Crystal  Space group  Case  experiment  Method  Remark  Magnetic moment [μB/atom]
AuFePt$_{2}$  -  (11$\bar{2}$0) slab, around 8 angstroms thick, outermost gold swapped out for silver  -  DFT (PBEsol)  -  0.94
Ni$_{3}$Rh  Pm$\bar{3}$m  -  -  r2SCAN+rVV10  -  0.88
GaMn$_{2}$Mo(110) slab  P4/mmm  4.2 Å thick film  -  DFT (PBEsol)  doubtful  0.78
YMnPdSi2  I-4m2  (100) surface, 6.0 Å film  -  hybrid DFT (HSE06)  -  0.91
NiO$_{4}$Ta  I4$_{1}$md  -  -  r2SCAN+rVV10  -  0.17
MnAu4Ag  P4/mmm  (101) surface, 12.5 Å film  -  vdW-DF-C09  not the ground state  0.71
Cl$_{6}$IrMn  C2  two-dimensional crystal, 2L  -  rev-vdW-DF2  -  0.50
MnNiSn  P6$_{3}$/mmc  -  -  r2SCAN+rVV10  -  1.30
CoP$_{2}$SrV  I$\bar{4}$m2  -  -  hybrid DFT (HSE06)  -  0.54
GeMn$_{2}$(001) slab  I4/mmm  6.1 Å thick film  -  DFT (r2SCAN)  -  1.51
PdNiAu6  I4/mmm  (100) surface, 6.0 Å film  -  HISS  -  0.14
Au$_{2}$EuGe$_{2}$(100) slab  I4/mmm  4.4 Å thick film  -  DFT (r2SCAN)  -  1.43
FeLaSi$_{2}$(100) slab  Cmcm  10.3 Å thick film  -  hybrid DFT (HSE06)  -  0.70
Hf$_{2}$S$_{6}$V  R$\bar{3}$  two-dimensional crystal, 2L  -  HSE06+D3(BJ)  -  0.11
Co$_{5}$CuGa$_{4}$  P4/mmm  -  -  HSEsol  -  0.60
rhombohedral holmium oxyfluoride(0001) slab  -  6.3 Å thick film  -  hybrid DFT (HSE06)  -  1.33
Ga$_{5}$Mn$_{2}$Ti(100) slab  I4/mmm  5.7 Å thick film  -  DFT (PBEsol)  -  0.69
V3Ru2Fe2  -  (0001) film, about 12 Å thick (on the ordered crystal's own axes), with Cu for the outermost Fe  -  DFT (PBEsol)  -  0.16
CrIr$_{3}$  P6$_{3}$/mmc  -  -  DFT-LDA  -  0.02
Nb$_{2}$O$_{8}$TaV  Imm2  -  -  DFT (r2SCAN)  not the ground state  0.33
CaLa$_{2}$Te$_{3}$  -  (10$\bar{1}$0) slab, slab thickness ca. 12 Å, Miller indices {211} in the underlying cubic lattice, Ce substitution at the outermost La positions  -  DFT (PBEsol)  -  0.24
VGeO4  I41md  (110) surface, 6.6 Å film  -  mBEEF  -  0.17
Co$_{2}$Cu$_{3}$Pt$_{2}$(100) slab  C2/m  10.2 Å thick film  -  DFT (r2SCAN)  -  0.63
GdPtP  P-6m2  (11-20) surface, 8.2 Å film  -  hybrid DFT (HSE06)  -  2.36
CFe$_{2}$Ge$_{2}$LaY(010) slab  Cm  10.0 Å thick film  -  DFT (PBEsol)  -  0.13
Co$_{3}$FeGe  Cmcm  -  -  hybrid DFT (HSE06)  -  1.60
Ce2Pd4PtGa3  P-4m2  -  -  DFT (r2SCAN)  doubtful: the cells may be in different spin or electronic states, so their differences needn't come from the stated change  0.16
EuFe$_{2}$P$_{2}$  I4/mmm  -  net moment = 1.34 μB/atom (roughly, at 2 K, by magnetisation, on a polycrystal)  hybrid DFT (HSE06)  -  1.30
CrP4  C2/c  (001) surface, 10.6 Å film  -  DFT-LDA  -  0.09
PdV(110) slab  Pnma  9.8 Å thick film  -  DFT (r2SCAN)  doubtful  0.62
CoO$_{6}$PbRu(11$\bar{2}$0) slab  P312  10.1 Å thick film  -  DFT (PBEsol)  -  0.12
MnPd10  C2/m  (100) surface, 13.4 Å film  -  DFT (r2SCAN)  -  0.68